DFT results

Crystal	Space group	Method	Result	observed
CrB-type NdGa	-	DFT (PBE)	volume 26.9 A^3/atom	volume 26.04 Å³/atom (diffraction)
KMn4O8	C2/m	PBE+U	maximum local spin moment 3.870 Bohr magnetons	-